DFT results

## GaVC2 (space group R3m), neutral C vacancy (next to 3 Ga and 1 V), 28-atom cell
PBE+rVV10L results
remark: doubtful: the moment doesn't fit the electron count, so bands are partly filled on this k-mesh
calculated widest gap near the Fermi level: 0.558 eV
calculated gap between filled and empty levels: 0.000 eV

## β-gallium(II) selenide (space group P63/mmc)
HSE06@PBE results
calculated band gap: 1.6 eV
measured: band gap 2.0 eV